r2SCAN meta-GGA gives CsFeF3 (#123) a current spin polarization P (maximized over direction) of 0.0 %, a largest altermagnetic band splitting of 0.00 eV and an average altermagnetic spin splitting of 0.000 eV.
r2SCAN meta-GGA predicts that Y2BiAs (#227) has a volume per atom of 27.9 A^3/atom.
DFT (PBE) gives Li3CuMn2S4 (#121) a largest local moment of 3.79 μB, a μ0M of 0.00 T and an E(lowest non-FM order) − E(FM) of -226 meV per magnetic atom.
r2SCAN meta-GGA predicts that LiCrTc2O6 (#146) has a computed minimum direct band gap of 1.53 eV.
r2SCAN+rVV10 predicts that Mn2NiAl (#51) has a volume per atom of 12.9 A^3/atom.
Measurements on As4O6 (Fd-3m) find a density of 3.865 g/cm³ (arsenolite, X-ray density). r2SCAN+D4 predicts that cubic tetraarsenic hexoxide has a ρ of 3.96 g/cm3 and a ΔE vs. competing phases of 9 meV/atom.
r2SCAN meta-GGA predicts that Ba7Ru4O15Br2 (#166) (remark: the magnetic order is undecided) has a magnetic moment per atom of 0.07 Bohr magnetons per atom.
r2SCAN meta-GGA predicts that ScZr8In (P21/m) has a bulk modulus B of 91 GPa.
r2SCAN meta-GGA gives GaAlAs2 (R3m) an electronic contribution to the dielectric constant from r2SCAN of 9.75.
HSE06 hybrid DFT gives MgZnTeSe (#160) a computed E_gap of 2.54 eV.
r2SCAN meta-GGA predicts that Ir2Zn3 (#166) has an enthalpy of formation of -0.16 eV per atom.
As measured, Bi (R-3m) has a volume of 35.38 Å³/atom (diffraction). r2SCAN+rVV10 predicts that bismuth (#141) has a volume per atom of 32.9 A^3/atom.
r2SCAN meta-GGA gives LuNiGe (Pnma) a ρ of 10.22 g/cm3, a ΔE vs. competing phases of -55 meV/atom, an E_coh per atom of 5.12 eV per atom and a N(EF) of 0.45 per eV per atom.
r2SCAN+rVV10 gives Mg4CdS5 (I4/m) an enthalpy of formation of -1.49 eV per atom.
r2SCAN meta-GGA gives NaTi2O2 (#166) a volume per atom of 11.9 A^3/atom.
r2SCAN meta-GGA gives Sc3Ti5Nb8 (#221) an enthalpy of formation of 0.21 eV per atom.
r2SCAN meta-GGA gives NiTa2S5 (#63) a magnetic moment per atom of 0.00 Bohr magnetons per atom.
spin-polarised G0W0 from HSE06 predicts that AgNiF3 (Cmmm) (start: HSE06) has a separation between the conduction band edge and the lowest unoccupied d level in G₀W₀ starting from HSE06 of 2.32 eV.
r2SCAN meta-GGA predicts that LiPd (#65) has an enthalpy of formation of -0.39 eV per atom.
r2SCAN meta-GGA gives double perovskite Sr2TbRuO6 (remark: 4f levels left out) a computed minimum direct band gap of 1.29 eV.
Measurements on ScNbO4 (monoclinic wolframite-type, P2/c) find a band gap of 4.8 eV (powder, UV-vis diffuse reflectance). r2SCAN meta-GGA gives scandium niobate (#7) a computed E_gap of 3.24 eV.
r2SCAN meta-GGA predicts that CmHfTa3C5 (#160) has a computed E_gap of 0.00 eV.
r2SCAN meta-GGA predicts that lithium hexahydridoplatinate(IV) (#225) has a ρ of 4.77 g/cm3, a ΔE vs. competing phases of -52 meV/atom and an E_coh per atom of 2.96 eV per atom.
r2SCAN+rVV10 predicts that calcium iodide (#141) has a magnetic moment per atom of 0.00 Bohr magnetons per atom.